Computed values

Calculations on trigonal Pb2Cd2S3Se [#156] with DFT-PBEsol yield a volume of 30 Å³/atom.

Calculations on rhombohedral Ge3Sn3N8 [#146] with HSE06@PBE yield a calculated smallest direct gap of 1.438 eV.

Calculations on Si7C3Ge4 [R3m] (-2% biaxial strain in the (0001) plane) with DFT-PBE yield a lattice constant a of 3.494 Å, a lattice constant c of 63.54 Å, a density of 3.879 g/cm³, a mean distance to the nearest neighbour of 2.106 Å, a shortest distance from Ge to its first shell of neighbours of 2.284 Å and a longest distance from Ge to its first shell of neighbours of 2.401 Å.

Calculations on trigonal Pb2SeTe [#156] with SevenNet-0 (machine-learned potential) yield a volume of 41 Å³/atom.

With EAM (force field), we obtain for trigonal Ti3Mo2Cu5 [#156] a shear modulus (Hill average) of 30.74 GPa, a Young's modulus (Hill average) of 84.15 GPa, an elastic constant C11 of 138.2 GPa, an elastic constant C12 of 98.28 GPa, an elastic constant C13 of 73.11 GPa and an elastic constant C33 of 198.6 GPa.

With SevenNet-0 (machine-learned potential), we obtain for monoclinic LaScCu2O4 [#12] a bulk modulus of 105 GPa.

Calculations on hexagonal Nb5P6 [#193] (-1.5% biaxial strain parallel to (0001)) with DFT-PBE yield a density of states within about 0.4 eV of the Fermi level of 0.457 states/eV per atom.

Calculations on half-Heusler ScAuSn [F-43m] with DFT-PBEsol yield a shear modulus (Hill average) of 49.22 GPa, a Young's modulus (Hill average) of 127.2 GPa, an elastic constant C11 of 150.5 GPa, an elastic constant C12 of 77.60 GPa, an elastic constant C44 of 60.17 GPa and a Poisson's ratio (Hill average) of 0.292.

Calculations on orthorhombic Al3P2As [#44] with PET-MAD-S 1.6 (machine-learned potential) yield a lowest optical phonon at the zone centre (negative if imaginary) of 116.4 cm⁻¹.

Calculations on monoclinic Zn2PI [#8] (at the lattice parameters of Mn2PI) with DFT-PBE yield a mean distance to the nearest neighbour of 2.540 Å and a mean distance from the Zn site to its 3 nearest neighbours of 2.476 Å.

Calculations on cubic VPtSi [#216] (at the lattice parameters of VRuSi) with DFT-PBEsol yield a calculated band gap of 0.0 eV.

With PET-OMAD-S (machine-learned potential), we obtain for Hf3CN [R3m] (remark: without LO-TO splitting) a highest zone-center phonon of 586 cm-1.

With PBE+D3(BJ), we obtain for monoclinic SnSSe [#8] (+1.6% biaxial strain parallel to (001)) a volume of 24 Å³/atom.

With PBE+D3(BJ), we obtain for hexagonal WMoS2Se2 [#187] (-3% biaxial strain parallel to (0001)) a lowest optical phonon at the zone centre (negative if imaginary) of 32.09 cm⁻¹, a mean electronic relative permittivity of 13.20 and a long-wavelength refractive index (mean over directions) of 3.633.

With DFT-PBE, we obtain for 4H-silicon carbide (remark: without LO-TO splitting) a highest zone-center phonon of 894 cm-1. Measurements on SiC (3-layer polytype, F-43m) find a highest zone-centre phonon of 795 cm⁻¹ (Raman).

With DFT-r2SCAN, we obtain for tetragonal PbAl2HfO6 [#121] a formation energy of -2.9 eV/atom.

With DFT-PBEsol, we obtain for cubic Cs2CuAlCl6 [#225] a formation energy of -1.6 eV/atom.

With PET-OMat-S (machine-learned potential), we obtain for Nb2W2Mo3 [R3m] a volume of 17 Å³/atom.

With GFN1-xTB (tight binding), we obtain for α-silicon nitride [#159] (-1.6% biaxial strain parallel to (10-10)) a volume of 11 Å³/atom. Measurements on unstrained Si3N4 (P31c) find a volume of 10.49 Å³/atom (diffraction).

Calculations on FeCoNi2 [Fm-3m] with EAM (force field) yield a volume of 11 Å³/atom.

Calculations on rhombohedral Li2TaVO6 [#146] (at the lattice parameters of Li2TaNbO6) with GW (G0W0@PBE) yield a calculated band gap of 4.1 eV.

Calculations on CoNiSi4 [R-3m] with SCAN yield a density of states within about 0.2 eV of the Fermi level of 0.168 states/eV per atom.

With DFT-PBEsol, we obtain for trigonal Mg6S5Te [#156] (remark: without LO-TO splitting) a highest zone-center phonon of 401 cm-1.

Calculations on cubic ZrTi [#221] (at a pressure of 15 GPa) with DFT-PBE yield a lattice constant a of 3.276 Å, a density of 6.567 g/cm³, a mean distance to the nearest neighbour of 2.837 Å, a shortest distance from Ti to its first shell of neighbours of 2.837 Å, a longest distance from Ti to its first shell of neighbours of 2.837 Å and a change in volume of -11.99 %.